Calculated properties

| Compound | Space group | Case | Functional | Remark | Result | experimental value |
|---|---|---|---|---|---|---|
| CdZn6S7 | R3m | - | GGA-PBEsol | - | static dielectric constant 9.2 | - |
| LaBrI2 | Cmcm | +3% biaxial strain in the (010) plane, other dimensions held | rVV10 | without LO-TO splitting | highest zone-center phonon 148 cm⁻¹ | - |
| caesium magnesium bromide | P63/mmc | - | r²SCAN | - | volume 33.2 Å³ per atom | - |
| Ba5Se4Te | Immm | - | DD-r²SCANH | - | theoretical smallest direct gap 3.323 eV | - |
| BaMn2Sb2 | I4/mmm | +2% uniaxial strain along [100] | r²SCAN | not the ground state | theoretical band gap 0.00 eV | unstrained BaMn2Sb2 (tetragonal ThCr2Si2-type, I4/mmm): band gap 0.41 eV (four-probe electrical resistivity) |
| Lu2C3N6 | C2/m | - | PET-MAD-S 1.6 (machine-learned potential) | - | lowest optical phonon at the zone centre (negative if imaginary) 76.76 cm⁻¹; mean lattice thermal conductivity at 300 K 6.455 W/(m K); mean lattice thermal conductivity at 300 K with a single isotope of each element 6.457 W/(m K) | - |
| Ba4Po3S | Pm-3m | - | r²SCAN+D3(BJ)-ATM | - | electron effective mass 0.37 electron masses | - |
| Sc2SSe2 | R-3m | - | LDA | - | formation energy -1.86 eV per atom | - |